Calculated properties

| Compound | Symmetry | Case | measured | Method | Remark | Result |
|---|---|---|---|---|---|---|
| Ba2SrSi6N2O12 | P3, no. 143 | at 6 GPa | - | r2SCAN meta-GGA | - | hole effective mass (harmonic mean over directions) 2.029 mₑ |
| Ba2HfZrO6 | P4/mmm, no. 123 | - | - | DFT (PBEsol) | doubtful | hole effective mass (harmonic mean over directions) 1.192 mₑ |
| PbSrTi2O6 | P4mm, no. 99 | - | - | DFT (PBEsol) | doubtful | hole effective mass (harmonic mean over directions) 1.538 mₑ |
| GeSi11 | Pmm2, no. 25 | - | - | DFT-LDA | - | hole effective mass (harmonic mean over directions) 0.206 mₑ |
| perovskite KTaO3 | - | -2% biaxial strain in the (001) plane | - | DFT (PBEsol) | doubtful | hole effective mass (harmonic mean over directions) 1.398 mₑ |
| CdZn3Te4 | P3m1 | - | - | DFT (PBEsol) | - | hole effective mass (harmonic mean over directions) 0.227 mₑ |
| alpha-Ga4GeO8 | C2/m | at 3 GPa | - | DFT (PBE) | - | hole effective mass (harmonic mean over directions) 3.192 mₑ |
| Pb2SeTe | Pmn21 | - | - | DFT-LDA | doubtful | hole effective mass (harmonic mean over directions) 0.130 mₑ |
| HfTi3O8 | P2, no. 3 | +1% biaxial strain in the (001) plane | - | DFT (PBEsol) | - | hole effective mass (harmonic mean over directions) 1.813 mₑ; ΔE vs. the undeformed cell 2.010 meV atom⁻¹; mean in-plane normal stress in the tension-positive convention 3.283 GPa |
| Ba3SeTe2 | P3m1, no. 156 | P3m1 order with 31% unlike pairs | - | DFT (PBEsol) | - | hole effective mass (harmonic mean over directions) 0.879 mₑ; energy difference ΔE with respect to the P-6m2 arrangement having 38% dissimilar-atom pairs -5.862 meV atom⁻¹ |
| ZnGeO2 | Cmc21, no. 36 | - | - | revPBE | - | hole effective mass (harmonic mean over directions) 0.715 mₑ |
| wurtzite ZnS | P63mc, no. 186 | - | hole mass 1.4 m_e (along c, top) | mBJ | - | hole effective mass (harmonic mean over directions) 0.605 mₑ |
| NaInO2 | R-3m | - | - | DFT (PBEsol) | doubtful | hole effective mass (harmonic mean over directions) 1.474 mₑ |
| Mg2ZnCdO4 | P-4m2, no. 115 | +1% uniaxial strain along [110] | - | PBE+D3 | doubtful | hole effective mass (harmonic mean over directions) 0.735 mₑ |
| cubic CaTiO3 | - | at 1.5 GPa | - | DFT (PBEsol) | doubtful | hole effective mass (harmonic mean over directions) 1.120 mₑ |
| Ca4SbI5 | I4/mmm, no. 139 | - | - | PBE+D3(BJ) | - | hole effective mass (harmonic mean over directions) 0.578 mₑ |
| HfZnO3 | R32, no. 155 | +2.25% uniaxial strain along [0001] | - | WC | - | hole effective mass (harmonic mean over directions) 1.703 mₑ |
| Ga7AlP8 | P-4m2 | -1.2% biaxial strain in the (001) plane | - | r²SCAN+D3(BJ) | - | hole effective mass (harmonic mean over directions) 0.251 mₑ; ΔE vs. the undeformed cell 2.800 meV atom⁻¹; mean in-plane normal stress in the tension-positive convention -1.897 GPa |
| Be3MgO4 | I-42m | - | - | r2SCAN meta-GGA | doubtful | hole effective mass (harmonic mean over directions) 1.127 mₑ |
| Ba3Ti2PbO9 | Cmmm, no. 65 | - | - | r²SCAN+rVV10 | - | hole effective mass (harmonic mean over directions) 1.427 mₑ |
| SnGeSiO6 | P2, no. 3 | - | - | DFT (PBEsol) | doubtful | hole effective mass (harmonic mean over directions) 2.391 mₑ |
| Ta2O5 | Pbam, no. 55 | +2.4% shear strain between [100] and [010] | - | DFT (PBEsol) | doubtful | hole effective mass (harmonic mean over directions) 5.958 mₑ |
| Re3S4Cl | P-1 | +3% biaxial strain in the (001) plane, other dimensions held | - | PBE+D3(BJ) | - | hole effective mass (harmonic mean over directions) 0.994 mₑ; ΔE vs. the undeformed cell 14.90 meV atom⁻¹; mean in-plane normal stress in the tension-positive convention 3.667 GPa |
| Pb4SnSeTe4 | Imm2 | +2.4% uniaxial strain along [001] | - | DFT (PBE) | - | hole effective mass (harmonic mean over directions) 0.128 mₑ; ΔE vs. the undeformed cell 1.690 meV atom⁻¹; uniaxial normal stress (compression negative) 0.644 GPa |
| cubic CeO2 | - | -1% biaxial strain in the (111) plane | - | DFT (PBEsol) | doubtful | hole effective mass (harmonic mean over directions) 1.331 mₑ |
| CsY2CuS4 | Cmcm, no. 63 | - | - | DFT (PBE) | doubtful | hole effective mass (harmonic mean over directions) 0.696 mₑ |
| GaAs | - | -1% biaxial strain in the (110) plane | unstrained GaAs (F-43m): hole mass 0.45 m_e (valence band mass) | PW91 | - | hole effective mass (harmonic mean over directions) 0.086 mₑ |
| LaAlO3 | Imma | at 8 GPa | - | PBE+D3 | doubtful | hole effective mass (harmonic mean over directions) 1.589 mₑ |
| Sc2SiO5 | Cmc21, no. 36 | - | - | DFT (PBE) | doubtful | hole effective mass (harmonic mean over directions) 3.663 mₑ |
| scheelite SrWO4 | I41/a | at 7.5 GPa | - | DFT (PBEsol) | doubtful | hole effective mass (harmonic mean over directions) 2.242 mₑ |
| NaLiGa2Se4 | C2221, no. 20 | +1.5% uniaxial strain along [010] | - | r²SCAN+D3(BJ)-ATM | - | hole effective mass (harmonic mean over directions) 0.769 mₑ |
| Zr2SiGeO8 | Pmmm, no. 47 | - | - | DFT (PBEsol) | - | hole effective mass (harmonic mean over directions) 2.393 mₑ |